We ran DFT (LDA) on NbHfSi₂C₄ in P3m1 (+1.5% uniaxial strain along [0001]) and found that its computed E_gap is 0.00 eV.
We ran DFT-PBEsol on HgPbSSe in R3m and found that its E_form is -0.29 eV atom⁻¹.
When zinc-blende CdTe in F-43m (+0.5% biaxial strain in the (110) plane) is calculated with DFT-PBEsol (remark: without LO-TO splitting), the top zone-centre optical mode is 141 1/cm. When unstrained CdTe (F-43m) is measured, the highest zone-centre phonon is 141 cm⁻¹ (Raman scattering).
When ordered In₀.₅Ga₀.₅P in P3m1 is calculated with DFT-r2SCAN, the E_form is -0.40 eV atom⁻¹.